Simulation summary

When undoped GaN (cubic, F-43m) is measured, the band gap is 3.3 eV. PBE predicts that In substituting for Ga in zinc-blende GaN in F-43m (1 in 16) has a calculated widest gap in the density of states around E_F of 1.343 eV and a calculated E_LUMO − E_HOMO of 1.343 eV.

PBE gives Co at the Li position in MgLi6Cl8 in No. 139 (1-in-12 replacement) a calculated widest gap in the density of states around E_F of 2.742 eV and a calculated E_LUMO − E_HOMO of 1.507 eV.

HSE06 predicts that a neutral vacant Zr site in ordered Hf0.5Zr0.5O2 in No. 7 (supercell of 24 atoms) (remark: doubtful) has a calculated widest gap in the density of states around E_F of 2.881 eV, a calculated E_LUMO − E_HOMO of 0.363 eV, a total spin magnetic moment of the cell of 2 μ_B and a maximum site-projected spin moment of 0.680 μ_B.

When undoped Si3N4 (amorphous) is measured, the band gap is 5.0 eV (298 K). rSCAN gives Se at the N position in willemite-II Si3N4 (1-in-16 replacement) a calculated widest gap in the density of states around E_F of 2.378 eV and a calculated E_LUMO − E_HOMO of 0.000 eV.

When Mo2Se3Te (alloy, P63/mmc) is measured, the optical gap is 1.42 eV (1 layer, photoluminescence peak). PBE0 gives a neutral Te-on-Se antisite (site 3 of 3) in Mo2Se3Te in P3m1 (24-atom cell) a calculated widest gap in the density of states around E_F of 1.633 eV and a calculated E_LUMO − E_HOMO of 1.633 eV.

Experiment gives unstrained ZnS (sphalerite, F-43m) a band gap of 3.7 eV (0 K). PBE+D3 predicts that ZnS in No. 36 (at a (10-10) biaxial strain of -1%) has a calculated widest gap in the density of states around E_F of 2.207 eV and a calculated E_LUMO − E_HOMO of 2.207 eV.

PBEsol gives Zn4S3Se in Amm2 a calculated widest gap in the density of states around E_F of 1.622 eV and a calculated E_LUMO − E_HOMO of 1.622 eV.

Experimentally, Mg0.5Zn0.5O (alloy, P63mc) has a band gap of 4.5 eV (film). HSEsol gives ordered Mg0.5Zn0.5O in No. 166 ((0001) biaxial strain ε = -3% (a {111} plane of the underlying cubic structure)) a calculated widest gap in the density of states around E_F of 4.557 eV and a calculated E_LUMO − E_HOMO of 4.557 eV.